InGa3As4 [P-4m2], neutral In interstitial, 32-atom cell by LDA -> largest displacement of a host atom 1.582 Å
AgAuF₄ [I4/mcm], neutral V_Ag, 24-atom cell by r2SCAN -> mean radial shift ⟨Δr⟩ of the defect's first neighbours (negative if inward) 0.170 Å, largest displacement of a host atom 0.241 Å
GeSi₃C₃Sn [R3m], (112̄0) facet, 6.7 Å film by LDA -> ionization energy 4.66 eV
TiSSe [P3m1], 2D form, 1 layer by PBE+D3(BJ) -> ⟨dNN⟩ 2.456 Å, z_max − z_min of the atomic positions 2.998 Å, unit-cell parameter a 3.425 Å
TiP [P6₃/mmc], (112̄0) facet, 3.5 Å film by LDA -> E_vac − EF 5.26 eV
ZrTiSi4 [Amm2] by LDA (remark: doubtful: the average over energy may be far from the value at the Fermi level itself, and can even change the other way) -> electronic DOS in a window of about ±0.4 eV centered on the Fermi energy 0.279 states/eV per atom
ZrTiS₂Se₂ [Pm], 2D form, 1 layer by PBE (remark: doubtful) -> electronic DOS in a window of about ±0.2 eV centered on the Fermi energy 0.124 states/eV per atom
ZnSiN₂ [P3m1], (112̄0) facet, 9.2 Å film by PBE0@PBE -> conduction band minimum below the vacuum level 3.37 eV
3C-SiC [F4̄3m], (110) facet, 13.9 Å film, hydrogen-capped by HSE06@PBE -> calculated direct band gap 2.697 eV [experiment: bulk SiC (cubic, F-43m): smallest direct gap 6.0 eV (300 K)]
TaNbW2O8 [Cmm2] by PBEsol -> electronic DOS in a window of about ±0.4 eV centered on the Fermi energy 0.377 states/eV per atom, G_VRH 120.5 GPa, Young's modulus (Voigt–Reuss–Hill average) 315.4 GPa, VRH Poisson's ratio 0.309, polycrystalline P-wave velocity 6.832 km s⁻¹, transverse wave speed cT in a polycrystalline solid 3.592 km s⁻¹
Y₂O₃, thin (100)-oriented layer, about 11 Å thick by PBEsol -> conduction band minimum below the vacuum level 1.63 eV
ZrTa₂Si₆ [C222], (001) facet, 20.1 Å film by RPBE -> electronic DOS in a window of about ±0.2 eV centered on the Fermi energy 0.383 states/eV per atom
CeB₂C₂ [P4/mbm] by LAK -> calculated bandgap 0.00 eV
Bi₂SSeTe [R3m], 2D form, 1 layer by r²SCAN+D3(BJ)+SOC (remark: doubtful) -> ionization energy 5.89 eV
Fe₃NiB₄ [Pm] by PBEsol -> volumetric mass density 7.258 g/cm^3, ⟨dNN⟩ 1.948 Å, unit-cell parameter a 3.952 Å, cell parameter along the b axis 2.948 Å, lattice constant c 5.293 Å, lattice parameter β (conventional cell) 90.68 degrees
SiGe [C2/m], (001) facet, 13.4 Å film, hydrogen-capped by PBEsol -> centre-to-centre vertical distance between the film's highest and lowest atoms other than hydrogen 13.12 Å, smallest separation between two non-hydrogen atoms 2.353 Å
Li₆SbAs [R3̄m] by r2SCAN -> calculated bandgap 1.24 eV
Co2NiSi6 [Immm], (100) surface, 5.7 Å film by WC -> E_vac − EF 4.82 eV
cubic K₃Sb [Fm3̄m], (110) facet, 14.5 Å film by LDA -> conduction band minimum below the vacuum level 2.62 eV [experiment: K3Sb (cubic, Fm-3m): electron affinity 0.9 eV (p-type photocathode)]
MgCuAl2 [Cmcm] by PBE+D3(BJ) (remark: doubtful: it includes the strain energy of another functional's geometry) -> enthalpy of formation -0.14 eV atom⁻¹ [experiment: formation enthalpy -63.22 kJ/mol]
HfSnS2Se2 [Pm] by PBE+D3(BJ) -> mean atomic volume 23.9 Å³ per atom
GeSi₂N₄ [P2₁/m], (010) facet, 7.4 Å film by PBE (remark: doubtful: it includes the strain energy of another functional's geometry) -> surface energy γ 2.41 J/m2
VCr₃B₃C [Amm2] by PET-OMat-S (machine-learned potential) -> bulk elastic modulus 297 GPa
SnGeSi2O8 [P-1] by rigid-ion Morse (force field) -> bulk elastic modulus 274 GPa